{"formula": "MoSe2", "sg": "R3m, rhombohedral", "xc": "HSE06+D3", "HSE06 maximum zone-center phonon frequency without the non-analytical term correction [cm^-1]": 375, "dS/dΩ of the strongest Raman line with ω > 50 cm⁻¹ (HSE06) [10⁻⁹ per cm and steradian]": 7426.8, "integrated intensity of the strongest Raman mode normalized to the total spectral area, calculated with HSE06 [%]": 82, "total Raman scattering efficiency above 50 cm⁻¹ (HSE06, LO modes excluded) [10⁻⁹ per cm and steradian]": 9081.4, "frequency of the highest-intensity Raman-active mode at the HSE06 level [cm^-1]": 265, "measured": "MoSe2 (bilayer, P63/mmc): highest zone-centre phonon = 354 cm⁻¹ (few layers, 2 layers, 4 K, near-resonant Raman)"}
{"formula": "Cs3Er5P6S24", "sg": "Cc", "xc": "HSEsol", "remark": "4f levels left out", "computed minimum direct band gap [eV]": 3.30, "computed Eg^SOC [eV]": 3.26}